First-principles data

* B1 PbTe: HSE calculated band gap 1.2 eV; vs lab value: band gap 0.29 eV (powder, diffuse reflectance)
* Pb7S6Se (space group C2/m), +2% uniaxial strain along [001]: HSE06@PBE calculated band gap 0.6 eV